Formula & Space group & Case & Functional & Result & measured \\
\hline
Al3NP2 & #186 & - & PET-MAD-S 1.6 (machine-learned potential) & lowest optical phonon at the zone centre (negative if imaginary) 69.96 cm⁻¹ & - \\
La2MgY & #99 & (001) biaxial strain, ε = +1.6% & DFT-PBEsol & lowest optical phonon at the zone centre (negative if imaginary) 64.85 cm⁻¹ & - \\
NiRh5 & #123 & - & DFT-PBEsol & lowest optical phonon at the zone centre (negative if imaginary) 100.9 cm⁻¹ & - \\
ilmenite-type MgO3Si & - & - & DFT-PBEsol & lowest optical phonon at the zone centre (negative if imaginary) 279.4 cm⁻¹; mean electronic relative permittivity 3.205; long-wavelength refractive index (mean over directions) 1.790 & MgO3Si (Pbca): electronic permittivity = 2.66 (along c, 60 K, polarised infrared reflectance); MgO3Si (enstatite): refractive index = 1.65 (approximate average index) \\
D022 NbNi3 & - & +1% [001] uniaxial strain & DFT-PBEsol & lowest optical phonon at the zone centre (negative if imaginary) 177.2 cm⁻¹ & - \\
CoLa3Sn & #221 & - & DFT-r2SCAN & lowest optical phonon at the zone centre (negative if imaginary) 60.21 cm⁻¹ & - \\
MoNb4Ta & #65 & - & DFT-PBEsol & lowest optical phonon at the zone centre (negative if imaginary) 114.4 cm⁻¹ & - \\
Fe4Ga3Ge & P4/mmm & - & DFT-PBEsol & lowest optical phonon at the zone centre (negative if imaginary) 84.71 cm⁻¹ & - \\
ScIn2Al & P4/mmm & on the lattice of YIn2Al & DFT-PBEsol & lowest optical phonon at the zone centre (negative if imaginary) 76.35 cm⁻¹; resistivity from phonons at 300 K (in the basal plane) 16.70 μΩ cm; resistivity from phonons at 300 K (along c) 19.52 μΩ cm; electron-phonon coupling constant λ 0.544; electrons' mean free path at 300 K 7.298 nm & - \\
HgMg3Se3Te & #156 & (11-20) biaxial strain, ε = -2.4% & DFT-HSE06 & lowest optical phonon at the zone centre (negative if imaginary) 23.97 cm⁻¹ & - \\
AlMg4 & #71 & - & DFT-HSE06 & lowest optical phonon at the zone centre (negative if imaginary) 94.13 cm⁻¹ & - \\
NiPdSn & #131 & - & PET-OMat-S (machine-learned potential) & lowest optical phonon at the zone centre (negative if imaginary) -47.36 cm⁻¹ & - \\
GaGe2P & I-42d & - & DFT-r2SCAN & lowest optical phonon at the zone centre (negative if imaginary) 84.03 cm⁻¹; mean lattice thermal conductivity at 300 K 28.19 W/(m K); lattice thermal conductivity across the c axis at 300 K 29.32 W/(m K); lattice thermal conductivity along the c axis at 300 K 25.92 W/(m K); mean lattice thermal conductivity at 300 K with a single isotope of each element 30.13 W/(m K) & - \\
Ga2ScSrZn2 & #164 & - & PET-OMat-S (machine-learned potential) & lowest optical phonon at the zone centre (negative if imaginary) 81.23 cm⁻¹ & - \\
Au4Bi2PSb & #82 & - & DFT-PBEsol & lowest optical phonon at the zone centre (negative if imaginary) 16.59 cm⁻¹ & - \\
As2Ba3Sb & #189 & - & PET-OMAD-S+D3(BJ) (machine-learned potential) & lowest optical phonon at the zone centre (negative if imaginary) 51.05 cm⁻¹; mean lattice thermal conductivity at 300 K 1.458 W/(m K); lattice thermal conductivity across the c axis at 300 K 1.511 W/(m K); lattice thermal conductivity along the c axis at 300 K 1.350 W/(m K); mean lattice thermal conductivity at 300 K with a single isotope of each element 1.460 W/(m K) & - \\